Calculated properties

Compound & Symmetry & measured & Functional & Remark & Volume [Å³/atom] \\
\hline
In2Ga3AlAs3P3 & Cm & - & GFN1-xTB (tight binding) & - & 23.5 \\
FeCo₈Se₆S₂ & I4/mmm, No. 139 & - & DFT-PBEsol & - & 14.7 \\
Fe & Fm-3m & Fe (Im-3m): volume 11.64 Å³/atom (10 K, diffraction) & DFT-PBE & doubtful & 10.7 \\
HfTa₃Nb₂N₆ & Cm, No. 8 & - & SevenNet-0 (machine-learned potential) & - & 11.1 \\
3R-niobium disulphide & R3m, No. 160 & - & r²SCAN+D3(BJ) & - & 19.4 \\
BeCd₅ & R32, No. 155 & - & DFT-PBEsol & - & 18.9 \\
Cs₂Na₂SiO₄ & P-1, No. 2 & - & MACE-MPA-0 (machine-learned potential) & - & 19.4 \\
Co₃Cu₃Al₂ & R-3m, No. 166 & - & EAM (force field) & - & 12.5 \\